{"formula": "Ba2 F1 N2", "sg": "No. 15", "case": "-1% (001) biaxial strain", "xc": "PBEsol", "average DOS within approximately ±0.2 eV of the Fermi level [states/eV per atom]": 0.367, "total energy per atom referenced to zero strain [meV per atom]": 0.876, "mean in-plane normal stress in the tension-positive convention [GPa]": -0.842}
{"formula": "Li1 Pb1 Rh1 Ti1", "sg": "No. 216", "case": "under an applied pressure of 2.5 GPa", "xc": "r²SCAN", "atomic volume [Å³/atom]": 16}
{"formula": "Ba2 Cr1 O6 Te1", "sg": "No. 225", "xc": "HSE06", "remark": "without LO-TO splitting", "ω_max(Γ) [1/cm]": 550}
{"formula": "Ca2LaCu", "sg": "P4mm", "xc": "PET-OMat-S (machine-learned potential)", "remark": "without LO-TO splitting", "ω_max(Γ) [1/cm]": 153}
{"formula": "In2PbI4", "sg": "C2/m", "xc": "PBEsol", "lowest zone-center optical phonon frequency (negative if imaginary) [1/cm]": 29.05, "average electronic part of the relative permittivity": 6.452, "zero-frequency electronic refractive index (directional average)": 2.540}
{"formula": "S3 Sb1 Y4", "sg": "No. 65", "xc": "PBEsol", "remark": "without LO-TO splitting", "ω_max(Γ) [1/cm]": 319}
{"formula": "Al1 Ni1 Ta1", "sg": "No. 187", "xc": "PBEsol", "elastic tensor component C13 [GPa]": 122.0, "elastic tensor component C33 [GPa]": 288.7, "elastic tensor component C44 [GPa]": 84.49, "Poisson's ratio (Hill)": 0.304, "aggregate compressional wave velocity V_P [km/s]": 5.359, "speed of sound (shear waves, polycrystal) [km/s]": 2.845}
{"formula": "stannite-type Cu2HgSiTe4", "xc": "r²SCAN", "atomic volume [Å³/atom]": 28}
{"formula": "SrCd2P2", "sg": "P-3m1", "case": "on the lattice of CaCd2P2", "expt.": "SrCd2P2 (P-3m1): band gap = 1.29 eV (a direct gap, at 298 K, by photoluminescence, on a powder)", "xc": "DSH", "calculated lowest direct band-gap energy E_dir [eV]": 1.672}
{"formula": "Bi3 Sb1 Se2 Te4", "sg": "No. 160", "case": "uniaxially strained by +0.75% along [1-100]", "xc": "r2SCAN+D3(BJ)", "calculated band-gap energy [eV]": 0.7}
{"formula": "Ru1 Si2", "sg": "No. 140", "xc": "HSEsol", "calculated band-gap energy [eV]": 0.0}
{"formula": "Ru1 Ti5", "sg": "No. 65", "case": "uniaxially strained by +2% along [100]", "xc": "r2SCAN+SOC", "average DOS within approximately ±0.2 eV of the Fermi level [states/eV per atom]": 1.129, "total energy per atom referenced to zero strain [meV per atom]": 3.633, "uniaxial stress (tension positive) [GPa]": 3.654}
{"formula": "Al1 C2 Nb2 Ti1", "sg": "No. 194", "xc": "PET-MAD-S 1.6 (machine-learned potential)", "G_Hill [GPa]": 136.2, "E_VRH [GPa]": 328.6, "elastic tensor component C11 [GPa]": 366.1, "elastic tensor component C12 [GPa]": 98.79, "elastic tensor component C13 [GPa]": 113.8, "elastic tensor component C33 [GPa]": 297.1}
{"formula": "Ag4 Co1 Fe1 Pd6", "sg": "No. 139", "xc": "r²SCAN", "remark": "not the ground state", "E_f [eV atom⁻¹]": -0.1}
{"formula": "Be1 Hg1 S2", "sg": "No. 115", "case": "under uniaxial strain of -2.25% in the [001] direction, other dimensions fixed", "xc": "PBEsol", "total energy per atom referenced to zero strain [meV per atom]": 3.855, "uniaxial stress (tension positive) [GPa]": -2.761}
{"formula": "NbV5In2", "sg": "I4/mmm", "xc": "r²SCAN", "crystal density [g/cm³]": 7.574, "mean NN distance [Å]": 2.678, "unit cell dimension a [Å]": 4.520, "unit-cell edge length c [Å]": 12.39, "mean interatomic distance between niobium and its 9 nearest neighbouring atoms [Å]": 2.668, "mean interatomic distance between vanadium and its 9 nearest neighbouring atoms [Å]": 2.719}